- Mn6Fe7 (R-3m): DFT (r2SCAN) atomic volume 12.8 Å³ per atom
- orthorhombic Sr-Fe-Al compound Sr2Fe3Al9 (Cmcm): DFT (r2SCAN) atomic volume 17.9 Å³ per atom
- monoclinic TaOBr2 (C2/m): vdW-DF-cx atomic volume 24.4 Å³ per atom
- orthorhombic magnesium tantalum cobalt boride MgTaCoB6 (Pmma): DFT (r2SCAN) atomic volume 8.8 Å³ per atom
- KTmO2 (P63/mmc): hybrid DFT (HSE06) atomic volume 15.4 Å³ per atom
- FeAsO4 (Cmmm): hybrid DFT (HSE06) atomic volume 9.8 Å³ per atom [observed: FeAsO4 (P21/c): volume 12.36 Å³/atom (diffraction)]
- beta-vanadium(V) oxide: r2SCAN+rVV10 atomic volume 11.1 Å³ per atom [observed: V2O5 (Pmmn): volume 12.91 Å³/atom (diffraction)]
- tetragonal Ca-Ti-In compound CaTi3In2 (P4/mmm): DFT (r2SCAN) atomic volume 21.4 Å³ per atom
- CuSiPS (R3m): r2SCAN+rVV10 atomic volume 17.5 Å³ per atom
- LiMnAu6 (Fm-3m): DFT (r2SCAN) atomic volume 16.8 Å³ per atom
- cubic indium gallium oxide In2GaO4 (Fd-3m): r2SCAN+rVV10 atomic volume 12.9 Å³ per atom
- Ni8Pt (I4/mmm): DFT (r2SCAN) atomic volume 11.1 Å³ per atom